How well do first-principles methods describe C5H11Cl2O3V (P-1)?

Volume: calculated: r2SCAN+rVV10 9.76 Å³/atom | experiment: 10.35 Å³/atom (173 K, diffraction); 10.75 Å³/atom (173 K, diffraction)